Calculated properties

TiTa3S8 [#164] | r²SCAN | formation energy: -1.27 eV per atom
Sr4Bi2O [#107] | r2SCAN+rVV10 | formation energy: -1.74 eV per atom
CaPdSn [#62] | r²SCAN | formation energy: -0.84 eV per atom
hexagonal bismuth phosphate | r2SCAN+rVV10 | formation energy: -2.12 eV per atom; vs lab value: BiPO4 (monoclinic, P21/c): formation enthalpy -1173 kJ/mol
BaInAsO [Cmc21] | r²SCAN | formation energy: -1.58 eV per atom
sodium stannite [#61] | r2SCAN+rVV10 | formation energy: -1.61 eV per atom
α-NaFeO2-type SrHfN2 [#166] | HSE | formation energy: -1.43 eV per atom
Rb2Au3Te3 [#189] | r2SCAN+rVV10 | formation energy: -0.49 eV per atom
SmCN2 [#166] | r²SCAN | formation energy: -0.75 eV per atom
copper gallium oxide [#33] | r2SCAN+rVV10 | formation energy: -1.37 eV per atom
NbAl2B6 [#191] | GGA-PBEsol | formation energy: -0.30 eV per atom
Li2SnGeS4 [Ama2] | r2SCAN+rVV10 | formation energy: -0.88 eV per atom
LaGa2 [P6/mmm] | GGA-PBE | formation energy: -0.70 eV per atom; vs lab value: formation enthalpy -0.7172 eV/atom (298 K, direct synthesis calorimetry)
K2AgAuI4 [#42] | r2SCAN+rVV10 | formation energy: -0.89 eV per atom
Ti2RuOs [#225] | r²SCAN | formation energy: -0.82 eV per atom
nickel trifluoride [#15] | r2SCAN+U | formation energy: -1.83 eV per atom